Computed values

Co₂Mn₃O₈ in C2/m was studied in r2SCAN+U, where its ΔE_f equals -1.7 eV atom⁻¹.

Sc₂TcPt in Fm3̄m was studied in r²SCAN, where its ΔE_f equals -0.8 eV atom⁻¹.

CsGaI₃ in Pm3̄m was studied in r2SCAN+rVV10, where its net magnetic moment μ equals 0.0 μ_B/atom.

Within r²SCAN, KCu₃Cd(CN)₆ in P312 is found to have an atomic volume of 19 Å³ per atom.

Within r²SCAN, Hf₂Te in P6₃/mmc is found to have a D_calc of 11.41 g/cm3, an energy above the convex hull of competing phases of 85 meV atom⁻¹, a cohesive energy E_c of 5.49 eV atom⁻¹ and a D(E_F) of 0.35 per eV per atom.

YRu₂Si₂ in I4/mmm was studied in r²SCAN, where its net magnetic moment μ equals 0.0 μ_B/atom.

W₃Se₂Br₁₂ in P1̄ was studied in r2SCAN+rVV10, where its D_calc equals 5.79 g/cm3, its energy above the convex hull of competing phases equals 90 meV atom⁻¹ and its cohesive energy E_c equals 3.32 eV atom⁻¹.

YCuS₂ in Pnma was studied in r2SCAN+rVV10, where its atomic volume equals 20 Å³ per atom. Experiment gives YCuS2 (Pnma) a volume of 21.06 Å³/atom (diffraction).

CeSmAl2O6 in Pmc21 was studied in GGA-PBE, where its D_calc equals 6.72 g/cm3 and its energy above the convex hull of competing phases equals 10 meV atom⁻¹.

Within r²SCAN, Ta₆CN₂ in P312 is found to have a D_calc of 15.48 g/cm3, a cohesive energy E_c of 8.14 eV atom⁻¹ and a D(E_F) of 0.284 per eV per atom.

Within r2SCAN+U, Sr₃TiTcO₇ in I4mm is found to have a D_calc of 5.49 g/cm3 and an energy above the convex hull of competing phases of -2 meV atom⁻¹.

Within r²SCAN, In4SbAs3 in P-43m is found to have a D_calc of 5.55 g/cm3, an energy above the convex hull of competing phases of 20 meV atom⁻¹ and a cohesive energy E_c of 2.93 eV atom⁻¹.

PbTa₂O₆ (lead metatantalate) in P3̄1m was studied in GGA-PBE, where its D_calc equals 8.19 g/cm3, its energy above the convex hull of competing phases equals 7 meV atom⁻¹ and its cohesive energy E_c equals 6.74 eV atom⁻¹.

RbHfOF₃ in P3̄m1 was studied in HSE, where its calculated band-gap energy equals 6.8 eV.

Within HSE, KH₂SCl in Pmma is found to have a calculated minimum direct band gap of 5.70 eV.

Within r²SCAN, BeSiO₃ in Ibca is found to have a D_calc of 2.64 g/cm3, an energy above the convex hull of competing phases of 45 meV atom⁻¹ and a cohesive energy E_c of 6.37 eV atom⁻¹.

Within GGA-PBE, PrRe2B6 in Immm is found to have a D_calc of 10.20 g/cm3, an energy above the convex hull of competing phases of 95 meV atom⁻¹ and a D(E_F) of 0.34 per eV per atom.

KNiO₂ in C2/m (gap: own, wavelength: 589, thickness: 500) was studied in r2SCAN+U, where its calculated offset of the absorption edge above E_g equals 0.19 eV, its calculated Kane energy at the minimum direct band gap equals 0.02 eV, its refractive index n (λ = 589 nm) equals 3.28 and its double refraction for 589 nm light equals 2.091.

Within r²SCAN, LiNiFeO₄ in Imma is found to have a largest altermagnetic band splitting of 0.38 eV, a mean altermagnetic band splitting of 0.037 eV and an E(lowest non-altermagnetic order) − E(lowest altermagnetic order) of 65.4 meV per magnetic atom.

MnGe3O7 in R-3 was studied in r2SCAN+U+rVV10, where its calculated band-gap energy equals 3.0 eV.

Within r²SCAN, Cs₂ScF₅ in P4/mmm is found to have a ΔE_f of -3.7 eV atom⁻¹.

CuFe₂O₃ in R3m was studied in r2SCAN+U, where its maximum local magnetic moment equals 3.94 μB and its saturation magnetization equals 0.00 T.

Within r2SCAN+U, FeCrO₃(PO₄) in P1 (element: Li) is found to have a mean binding energy of lithium atoms occupying interstitial voids of 3.96 eV atom⁻¹, an average lithium insertion voltage of 3.96 V, a ΔV/V_0 on Li insertion of -3.8 %, a lithium uptake in atoms per formula unit of 1 and an energy above the convex hull of competing phases when fully loaded with lithium of 41 meV atom⁻¹.

Within r²SCAN, Li₅O₃(O₂)₄ in Imm2 is found to have an atomic volume of 10 Å³ per atom.

ZrFe₄P₂H in Pmn2₁ was studied in r²SCAN, where its net magnetic moment μ equals 1.1 μ_B/atom.

FeOF (iron oxyfluoride) in Pmn2₁ was studied in GGA-PBE, where its ΔE_f equals -1.7 eV atom⁻¹.

K₂TiP₂ in Ibam was studied in HSEsol, where its calculated band-gap energy equals 1.0 eV.

Within GGA-PBE, PbSiF6 in R3 is found to have a D_calc of 4.57 g/cm3 and a cohesive energy E_c of 4.67 eV atom⁻¹.

MnF (manganese monofluoride) in Cmcm was studied in r2SCAN+U, where its D_calc equals 3.97 g/cm3, its energy above the convex hull of competing phases equals 425 meV atom⁻¹ and its D(E_F) equals 0.03 per eV per atom.

Within GGA-PBE, ScTiTaB₆ in P6̄m2 is found to have a shear modulus of 247.2 GPa and an E of 558 GPa.

Within HSE, BaPbHgF₆ in P3m1 is found to have a calculated minimum direct band gap of 4.76 eV.

Within r²SCAN, Ca₂VO₄ in Fd3̄m is found to have an atomic volume of 13 Å³ per atom.